Computed values

trigonal titanium molybdenum tantalum selenide TiMoTaSe₆ (space group P3m1, no. 156) by BEEF-vdW → volume 23 Å³/atom
monoclinic ordered Cd₀.₂₅Zn₀.₅Hg₀.₂₅Se₀.₇₅Te₀.₂₅ (space group Cc, no. 9) by Stillinger-Weber (force field) → volume 27 Å³/atom
tetragonal strontium tin oxide Sr₂SnO₄ (space group I4/mmm, no. 139), under 15 GPa by DFT (LDA) → volume 13 Å³/atom
W3Pd2 (space group I4/mmm), +3% biaxial strain in the (110) plane by DFT-HSE06 → volume 15 Å³/atom
rhombohedral Rh₂Cu₃ intermetallic (space group R3̄m, no. 166) by DFT-PBEsol → volume 12 Å³/atom
orthorhombic Ag₂CuPS₄ (space group Aem2, no. 39) by DFT-PBEsol → volume 19 Å³/atom
SiSb2Te4 (space group R-3m), R-3m order with 40% unlike pairs by r2SCAN+rVV10 → volume 30 Å³/atom
orthorhombic Fe₈Pd₃Pt₂Ni₃ intermetallic (space group Amm2, no. 38) by DFT-PBEsol → volume 12 Å³/atom
monoclinic tin selenide SnSe₂ (space group P2₁/c, no. 14) by rev-vdW-DF2 → volume 30 Å³/atom [measured: SnSe2 (P-3m1): volume 25.74 Å³/atom (diffraction)]
Zr3Pd4In2 (space group P-3m1), at 6 GPa by DFT-r2SCAN → volume 18 Å³/atom
Ti2Cu2Co2ZnAl (space group P-4m2) by DFT-PBEsol → volume 12 Å³/atom
tetragonal ordered In₀.₅Ga₀.₅Se (space group P4/mmm, no. 123) by DFT-r2SCAN → volume 23 Å³/atom